Calculations on intermetallic NiPt₃Pd₂Au₂ (space group No. 42) with EAM (force field) yield a volume of 14.9 Å³/atom.

With PBEsol, we obtain for AlInSb2 (space group P-4m2) a volume of 31.8 Å³/atom.

With PET-MAD-S 1.6 (machine-learned potential), we obtain for Cd₅S₄Se (space group No. 44) a volume of 26.0 Å³/atom.

Calculations on MgCdAl₃InS₈ (space group No. 160) with PET-OMAD-S (machine-learned potential) yield a volume of 19.8 Å³/atom.

Calculations on aluminum arsenide (AlAs) with PBEsol yield a volume of 22.9 Å³/atom. In experiments on AlAs (F-43m), the volume is 22.67 Å³/atom (diffraction).

Calculations on intermetallic La₂CoNi₇Zn₂ (space group No. 187) with PBEsol yield a volume of 14.2 Å³/atom.

With PET-MAD-S 1.6+D3(BJ) (machine-learned potential), we obtain for norsethite BaMgC₂O₆ (space group No. 166) a volume of 12.0 Å³/atom. In the lab, it shows a volume of 12.21 Å³/atom (diffraction).

Calculations on Zn2CdS3 (space group Cmc21) with LDA yield a volume of 20.4 Å³/atom.